With HSE, we obtain for a neutral Si vacancy (next to 4 Ge) in SnGe6Si (Cm) (48-atom cell) (remark: doubtful: a label or description may not fit the structure that was computed) a density of states within about 0.4 eV of the Fermi level of 0.102 states/eV per atom. Calculations on a neutral As-on-In antisite in InGaAl4As6 (P3m1) (48-atom cell, from the pure elements) with DFT-LDA (remark: doubtful: it includes the strain energy of another functional's geometry) yield a defect formation energy of 1.40 eV. With HSE12s+SOC, we obtain for the (10-10) Rb2LiRhBr6 surface (P-3m1, #164) (6.3-Å-thick slab) an electron affinity of 3.21 eV. With GGA-PBEsol, we obtain for VCo2Ni (R-3m, #166) a lattice constant a of 4.944 Å, a lattice constant c of 17.94 Å, a density of 8.951 g/cm³, a mean distance to the nearest neighbour of 2.400 Å and a shortest distance between two atoms of 2.378 Å. With HSE06+D3(BJ), we obtain for Gd substituting for Hf in 1T-HfS2 (P-3m1) (1 in 9) a substitution energy of 1.09 eV. With r²SCAN, we obtain for a neutral W vacancy (V_W) (next to 3 Nb and 5 W) in NbW2 (P-3m1, #164) (36-atom supercell, Nb-rich conditions) a defect formation energy of 4.17 eV. With HSE, we obtain for the (100) K2CdSbH surface (P21/m, #11) (14.1-Å-thick slab) an ionization energy of 2.20 eV. Calculations on the (010) Ti2ZnGe3 surface (Amm2, #38) (7.3-Å-thick slab) with DFT-LDA (remark: doubtful: the cells may differ in a second way, such as a distortion that only some of them made, so their differences needn't come from the stated change) yield a work function of 4.14 eV. With r²SCAN, we obtain for SrAgBi (F-43m) a lattice constant a of 7.158 Å, a density of 7.326 g/cm³, a mean distance to the nearest neighbour of 3.099 Å and a shortest distance between two atoms of 3.099 Å. With HSE06+D3(BJ), we obtain for tellurobismuthite (Bi2Te3) a computed widest gap near the Fermi level of 0.717 eV and a computed gap between filled and empty levels of 0.717 eV. Measurements on it find a band gap of 0.15 eV (rhombohedral tetradymite, spectroscopy). With GGA-PBEsol, we obtain for the (11-20) surface of Ta2NbSiC4 (P3m1) (6.6 Å film) a work function of 4.09 eV. With SCAN+rVV10, we obtain for the (001) PdNi2P surface (Cmcm, #63) (9.7-Å-thick slab) a work function of 4.34 eV. With DFT-LDA, we obtain for a (110)-oriented film of CaHg (ca. 10 Å thick, outermost mercury exchanged for zinc) a density of states within about 0.2 eV of the Fermi level of 0.798 states/eV per atom. With HISS, we obtain for the (001) monoclinic Y2O3 surface (22.5-Å-thick slab) an ionization energy of 3.56 eV. With r²SCAN, we obtain for Na2NbF6 (P42/mnm) a density of states within about 0.4 eV of the Fermi level of 0.860 states/eV per atom. With r2SCAN+D3(BJ)+SOC, we obtain for the (010) Hg2ZnS3 surface (Cmc21, #36) (7.0-Å-thick slab) a computed band gap of 1.44 eV. With HSEsol, we obtain for the (100) YAuCuSi2 surface (I-4m2, #119) (8.1-Å-thick slab) (remark: doubtful: it includes the strain energy of another functional's geometry) a surface energy of 1.70 J/m2. Calculations on a neutral Mg-on-Pd antisite (Mg_Pd) in Mg3Pd (P63cm, #185) (24-atom supercell, Pd-rich conditions) with optB88-vdW (remark: doubtful: it includes the strain energy of another functional's geometry) yield a defect formation energy of 3.02 eV. Calculations on the (100) In2Sn5 surface (Immm, #71) (8.4-Å-thick slab) with GAM (remark: doubtful: it includes the strain energy of another functional's geometry) yield a surface energy of 0.33 J/m2. Calculations on the (001) PdNi4Cu4 surface (I4/mmm, #139) (5.3-Å-thick slab) with optPBE-vdW yield a net moment of 0.24 μB/atom. With OFR2, we obtain for MgIn2SnO6 (R3, #146) a volume of 12.0 Å³/atom. With rVV10, we obtain for HfPt2S6 (R-3, #148) a bulk modulus of 41 GPa. Calculations on a neutral Ga-on-In antisite (Ga_In) (site 4 of 4) in In4GaAl2As7 (R3m, #160) (42-atom supercell, referenced to the pure elements) with HSE (remark: doubtful: it includes the strain energy of another functional's geometry) yield a defect formation energy of -0.26 eV. With DFT-LDA, we obtain for a neutral Sc vacancy (V_Sc) (site 2 of 2) in Sc3PdAg3O8 (C2/m, #12) (30-atom supercell, referenced to the pure elements) (remark: doubtful: it includes the strain energy of another functional's geometry) a defect formation energy of 13.00 eV. With HSE, we obtain for the (110) surface of BaCuSn (C2/m) (16.6 Å film) a density of states within about 0.2 eV of the Fermi level of 0.300 states/eV per atom. Calculations on Mg2AlGa3Ge2N8 (Cm, #8) with PET-OMAD-S (machine-learned potential) yield an energy of formation of -0.64 eV/atom. With r²SCAN, we obtain for a neutral Ru vacancy in Sc4RuCu2Zn (R-3m) (32-atom cell) a density of states within about 0.4 eV of the Fermi level of 0.693 states/eV per atom. With SCAN0, we obtain for a neutral W-on-Zr antisite in ZrW2O8 (Pmn21) (44-atom cell) a computed widest gap near the Fermi level of 2.932 eV, a computed gap between filled and empty levels of 2.556 eV, a net spin moment of the cell of 2 μB and a largest spin moment on one atom of 1.452 μB. In experiments on undoped ZrW2O8 (P213), the optical gap is 4.0 eV (at an unstated temperature). Calculations on the (10-10) Hf6CuTe2 surface (P-62m, #189) (13.0-Å-thick slab) with r²SCAN yield a computed band gap of 0.00 eV. With PET-OMAD-S (machine-learned potential), we obtain for KGeH3 (P21/m) a lowest optical phonon at the zone centre (negative if imaginary) of 58.03 cm⁻¹. With MACE-MPA-0 (machine-learned potential), we obtain for ordered MoGe0.5Si1.5 (P4mm, #99) an elastic constant C44 of 144.8 GPa, a Poisson's ratio (Hill average) of 0.207, a longitudinal speed of sound in a polycrystal of 7.909 km/s, a transverse speed of sound in a polycrystal of 4.808 km/s and an elastic Debye temperature of 656.4 K. With GGA-PBEsol, we obtain for a neutral Ge vacancy (V_Ge) (site 5 of 11) in SnGe11 (Pm, #6) (simulation box of 24 atoms) a density of states within about 0.4 eV of the Fermi level of 0.236 states/eV per atom.